First-principles data

delafossite ScCuO2 [R-3m], +1.5% biaxial strain in the (0001) plane | QSGW | calculated bandgap energy 4.88 eV [experiment: unstrained ScCuO2 (3-layer polytype, R-3m): optical gap 3.88 eV (powder, UV-vis absorption spectra)]